HSE gives Al substituting for Sn in Mg2SnSiN4 (I-4) (1 in 4) (remark: doubtful) a net spin moment of the cell of 0.499 μB and a largest spin moment on one atom of 0.036 μB. r²SCAN predicts that a 2D sheet of ordered GeS₀.₅Se₀.₅ (Pmc2₁) (2 layers) (remark: doubtful) has an ionization potential of 4.87 eV. When GeS0.5Se0.5 (alloy, Pnma) is measured, the ionisation energy is 5.6 eV (XPS). GGA-PBE predicts that the (001) surface plane of GeSi₂ (C2/m) (10.1 Å film, hydrogen-capped) has a calculated smallest direct gap of 1.443 eV. PBE0@PBE gives a (110) film of InAs (about 11 Å thick) a calculated smallest direct gap of 1.765 eV. GGA-PBE gives ordered GaAs₀.₈Sb₀.₂ (R3m) a shear modulus (Hill average) of 32.73 GPa, a Young's modulus (Hill average) of 82.20 GPa, an elastic constant C11 of 102.3 GPa, an elastic constant C12 of 40.34 GPa, an elastic constant C13 of 25.23 GPa and an elastic constant C33 of 118.5 GPa. RPBE gives the (010) surface of In2AlP2As (Imm2) (12.4 Å film) an ionization potential of 5.10 eV. EAM (force field) gives the (001) surface plane of Fe₂CoPd (Cmcm) (4.0 Å film) a surface energy of 1.65 J/m². PBE+D3(BJ) gives a 2D sheet of ordered PtSe₁.₅Te₀.₅ (P3m1) (1 layer) (remark: doubtful: the gap is so narrow that the bands may be crossed or inverted) a calculated smallest direct gap of 0.661 eV. r²SCAN gives a 2D sheet of 4H-NbSe₂ (P6̄m2) (2 layers) a calculated band gap of 0.00 eV. Experimentally, bulk NbSe2 (P-6m2) has a band gap of 0 eV (a metal, no gap). GGA-PBEsol gives TiNbCu₂ (P4mm) an energy of formation of -0.02 eV per atom. EAM (force field) predicts that the (100) surface of Co2AgCu4 (C2/m) (5.3 Å film) has a surface energy of 1.83 J/m². PET-MAD-S 1.6 (machine-learned potential) gives the (112̄0) surface plane of ordered In₀.₅Al₀.₅N (P3m1) (9.9 Å film) a surface energy of 1.51 J/m². GGA-PBEsol gives a neutral As-on-In antisite (site 2 of 3) in In6AlAs7 (I-4m2) (28-atom cell) a mean outward shift of the defect site's first shell of neighbours of -0.031 Å and a largest shift of a host atom of 0.032 Å. r²SCAN gives Ag₉Ga₂Sn (P3̄m1) (remark: doubtful) an energy of mixing from Ag3Ga and Ag3Sn in the Pm-3m structure of 6.131 meV/atom. RPBE predicts that the (112̄0) surface plane of TiSiC₂ (P3m1) (8.1 Å film) (remark: doubtful: it includes the strain energy of another functional's geometry) has a surface energy of 1.66 J/m². AM05 predicts that Al₆Co₂Ni (P3̄1m) has a density of states within about 0.4 eV of the Fermi level of 0.614 states/eV per atom, a spin polarisation near the Fermi level of -13.76 % and a largest spin moment on one atom of 0.442 μB.